Calculated properties

[r²SCAN] Li2Al2SeS3 (C2): volume = 20.6 Å³/atom
[HSEsol] HfNi2Si2 (Fmmm): volume = 13.1 Å³/atom
[HSE] Si2Ge3C (Imm2), at 5 GPa: volume = 17.1 Å³/atom
[rev-vdW-DF2] HfSeH2 (R-3m): volume = 12.7 Å³/atom
[HSE] ordered In0.2Ga0.8P (I-4m2): volume = 21.4 Å³/atom
[GGA-PBEsol] HfZrRu2Sb2 (P-4m2): volume = 20.4 Å³/atom
[r2SCAN+rVV10] MoI6 (R-3), at 8 GPa: volume = 28.8 Å³/atom
[HSE] monoclinic wolframite-type CuWO4 (P2/c), +1% biaxial strain in the (010) plane (remark: not the ground state): volume = 11.1 Å³/atom; vs experiment: unstrained CuWO4 (P-1): volume 11.10 Å³/atom (diffraction)
[HSE] TiGe3N4O2 (P1): volume = 14.6 Å³/atom
[HSE06+D3(BJ)] Sc2Sb2S3Te3 (R-3m): volume = 25.1 Å³/atom
[r2SCAN+D3(BJ)] rock-salt burnt lime, -0.8% uniaxial strain along [110]: volume = 13.5 Å³/atom; vs experiment: unstrained CaO (Fm-3m): volume 13.92 Å³/atom (298 K, diffraction)
[r²SCAN] W2Co (Fmmm): volume = 14.0 Å³/atom
[GGA-PBEsol] BaV2O6 (Pbam): volume = 12.8 Å³/atom
[GFN1-xTB (tight binding)] In2Al2NP3 (C2): volume = 21.1 Å³/atom
[r²SCAN] Zr4RuCu (Cmmm), +1% biaxial strain in the (100) plane: volume = 19.4 Å³/atom
[rev-vdW-DF2] Ti2BC (Amm2): volume = 9.8 Å³/atom
[DFT-LDA] BaY (P-6m2): volume = 37.3 Å³/atom
[MACE-MPA-0 (machine-learned potential)] BaLaCu2Sn2 (P-3m1): volume = 27.5 Å³/atom
[r²SCAN] TiAl3-type TaNi3, -1.2% biaxial strain in the (100) plane: volume = 11.9 Å³/atom; vs experiment: unstrained TaNi3 (I4/mmm): volume 12.26 Å³/atom (diffraction)
[DFT-LDA] RuCuBi2O6 (R3), at 4 GPa (remark: not the ground state; doubtful): volume = 11.5 Å³/atom
[PET-OMat-S (machine-learned potential)] Ti6MoWGe4 (C2/m): volume = 15.7 Å³/atom
[MACE-MPA-0 (machine-learned potential)] NaLuO2 (P63/mmc): volume = 13.6 Å³/atom
[r²SCAN] La3Au3Bi2SbH3 (R3): volume = 21.8 Å³/atom
[PET-OMat-S (machine-learned potential)] YZr3 (P4/mmm): volume = 25.2 Å³/atom
[PET-OMAD-S (machine-learned potential)] NaCl-type thallium monobromide: volume = 35.2 Å³/atom; vs experiment: TlBr (Pm-3m): volume 31.52 Å³/atom (diffraction)
[GGA-PBEsol] SmGaSe2 (Pm): volume = 22.5 Å³/atom
[SevenNet-l3i5 (machine-learned potential)] NbMoRh2Pt2Zn2 (C222): volume = 15.2 Å³/atom
[GAM] lanthanum scandium oxide (R-3): volume = 14.9 Å³/atom; vs experiment: LaScO3 (Pnma): volume 13.31 Å³/atom (diffraction)
[r²SCAN] Pd2AuIn3 (P-3m1): volume = 18.3 Å³/atom
[DFT-LDA] CdO (Fm-3m), -1.6% uniaxial strain along [001]: volume = 12.5 Å³/atom; vs experiment: unstrained CdO (Fm-3m): volume 12.94 Å³/atom (diffraction)
[DFT-LDA] Sr3Ga2Se6 (I4/mmm): volume = 26.0 Å³/atom
[MS-PBEl] Ir4Pd (I4/m): volume = 14.0 Å³/atom